Simulation summary

We ran GGA-PBEsol on ordered Al1.5Ga0.5S3 [R3, No. 146] and found that its cell volume per atom is 17.3 A^3/atom. We ran LDA on GeC3O8 [C2, No. 5] (+3% (001) biaxial strain) and found that its directional harmonic mean hole mass ⟨1/mh*⟩⁻¹ is 2.000 m₀. We ran GGA-PBE on rock-salt RbCl [Fm-3m] and found that its cell volume per atom is 37.5 A^3/atom. Experimentally, it has a volume of 35.60 Å³/atom (diffraction). When WMoS4 [P-6m2] (-1% biaxial strain in the (0001) plane) is calculated with PET-OMat-S+D3(BJ) (machine-learned potential), the min. optical phonon freq. at Γ (imag. as negative) is 25.24 cm⁻¹. We ran GGA-PBEsol on ordered Mg0.5Hg0.5Se [Pm, No. 6] ((001) biaxial strain, ε∥ = +1%, ε⊥ = 0) and found that its effective mass of electrons is 0.07 m₀. When BeCdO2 [P3m1, No. 156] is calculated with GGA-PBE, the formation energy is -1.55 eV atom⁻¹. When ZrTaC2 [R-3m, No. 166] is calculated with MS2, the DOS within ~0.4 eV of EF is 0.267 states/eV per atom. We ran LAK on Ba2TiSnO6 [P4/mmm] (+3% uniaxial strain along [110]) (remark: doubtful) and found that its directional harmonic mean hole mass ⟨1/mh*⟩⁻¹ is 1.320 m₀. We ran optB86b-vdW on theta-Al2Cu and found that its formation energy is -0.16 eV atom⁻¹. Experiment gives it a formation enthalpy of -40.2 kJ/mol (θ). When RuIr2NbO8 [Cmmm, No. 65] is calculated with GGA-PBEsol, the DOS within ~0.4 eV of EF is 0.399 states/eV per atom. We ran PET-OMat-S (machine-learned potential) on HfVO4 [Cmmm, No. 65] (ε_[001] = +1.5%, uniaxial) and found that its strain energy per atom is 2.319 meV/atom and its applied uniaxial stress (σ > 0 for tension) is 4.381 GPa. When InS [R3m] (on the lattice of InSe) is calculated with PBE+D3(BJ), the calculated energy gap is 0.40 eV. In experiments on unstrained InS (β, orthorhombic, Pnnm), the band gap is 2.07 eV (indirect). When SnO2 [P4_2/nmc, No. 137] is calculated with revPBE, the cell volume per atom is 12.1 A^3/atom. In the lab, SnO2 (P42/mnm) shows a volume of 11.92 Å³/atom (diffraction). When double perovskite Sr2MgWO6 [I4/m, No. 87] is calculated with LDA, the cell volume per atom is 11.9 A^3/atom. We ran PET-OMat-S (machine-learned potential) on BaIn2Si2 [P4mm, No. 99] and found that its C11 is 49.84 GPa, its C12 is 21.06 GPa, its C13 is 23.32 GPa, its C33 is 49.14 GPa and its C44 is -5.67 GPa. We ran GGA-PBEsol on TaSiC2 [P3m1, No. 156] (+2.4% (0001) biaxial strain) and found that its DOS within ~0.4 eV of EF is 0.278 states/eV per atom, its strain energy per atom is 17.93 meV/atom and its direction-averaged in-plane stress σip (positive for tension) is 9.551 GPa. When ordered Hf0.5Ti0.5O2 [Cmmm, No. 65] is calculated with AM05 (remark: doubtful: it includes the strain energy of another functional's geometry), the ΔE (vs. P-4m2 phase) is -66.83 meV/atom. We ran GGA-PBEsol on L12 Cu3Au [Pm-3m, No. 221] and found that its crystallographic density Dx is 12.57 g/cm^3, its mean NN distance is 2.626 Å, its length of lattice vector a is 3.714 Å and its average Cu-site bond length (12 nearest neighbors) is 2.626 Å. Experimentally, Cu3Au (Pm-3m) has a = 3.75 Å (L1_2). We ran GGA-PBE on Li2FeTe2 [P-4m2, No. 115] ((100)-layered antiferromagnetic order) and found that its cell volume per atom is 25.6 A^3/atom. We ran GGA-PBEsol on KCo2SbAs [I4mm, No. 107] (under uniaxial strain of -2.25% in the [001] direction, other dimensions fixed) and found that its mean NN distance is 2.514 Å, its shortest Sb–neighbor distance in the first coordination shell is 2.464 Å and its first-shell Sb bond distance (max.) is 2.464 Å. When GeSi3C3Sn [Cm, No. 8] (+1.5% (001) biaxial strain) is calculated with r²SCAN, the length of lattice vector a is 12.92 Å, the unit-cell edge length b is 3.406 Å, the unit-cell edge length c is 5.912 Å, the crystallographic density Dx is 4.507 g/cm^3, the mean NN distance is 1.986 Å and the shortest Si–neighbor distance in the first coordination shell is 1.887 Å. When GeScSbS4 [R3m, No. 160] is calculated with rev-vdW-DF2, the formation energy is -0.93 eV atom⁻¹. When ordered Ge0.5Si0.5O2 [C2, No. 5] (+1.6% (001) biaxial strain) is calculated with GGA-PBEsol, the length of lattice vector a is 5.065 Å, the unit-cell edge length b is 9.056 Å, the unit-cell edge length c is 8.429 Å, the crystallographic density Dx is 2.830 g/cm^3, the mean NN distance is 1.650 Å and the shortest Ge–neighbor distance in the first coordination shell is 1.726 Å. We ran LDA on ordered Hg0.5Zn0.5Se0.5Te0.5 [R3m, No. 160] ((10-10) biaxial strain, ε∥ = -3%, ε⊥ = 0) and found that its min. optical phonon freq. at Γ (imag. as negative) is 11.67 cm⁻¹. We ran GGA-PBE on LaBa3Ru2O9 [P6_3/mmc, No. 194] and found that its crystallographic density Dx is 6.364 g/cm^3, its mean NN distance is 2.170 Å, its length of lattice vector a is 5.982 Å, its unit-cell edge length c is 15.10 Å and its average La-site bond length (6 nearest neighbors) is 2.353 Å. As measured, it has a = 5.951, c = 15.009 Å (6-layer polytype, powder, 1.5 K, neutron Rietveld). We ran MEAM (force field) on Mn2FeNi [P4/mmm] (+1.5% biaxial strain in the (100) plane) and found that its cell volume per atom is 12.1 A^3/atom. When AuCuMn2As2 [P-4m2, No. 115] is calculated with GGA-PBEsol, the net magnetic moment μ is 1.12 Bohr magnetons per atom. We ran revTPSS on HfN [Fm-3m, No. 225] (keeping the TiN lattice) and found that its DOS within ~0.2 eV of EF is 0.246 states/eV per atom and its mean magnitude of the group velocity on the Fermi surface is 12.78 10⁵ m/s. When ordered In0.5Sc0.25Al0.25N [P3m1, No. 156] is calculated with GGA-PBE, the min. optical phonon freq. at Γ (imag. as negative) is 71.34 cm⁻¹. We ran PET-OMAD-S (machine-learned potential) on Si2CGe [P-4m2, No. 115] and found that its formation energy is 0.24 eV atom⁻¹. When BaH2 [Pnma, No. 62] (ε_[100] = -2.4%, uniaxial) is calculated with GGA-PBEsol, the cell volume per atom is 17.3 A^3/atom. As measured, unstrained BaH2 (Pnma) has a volume of 18.54 Å³/atom (diffraction). We ran PET-OMat-S (machine-learned potential) on a two-dimensional structure of SrZrTe6 (biaxial in-plane strain ε = +1.5%) and found that its strain energy per atom is 5.561 meV/atom and its average in-plane stress σ2D (+ tensile, − compressive) is 2.388 N/m.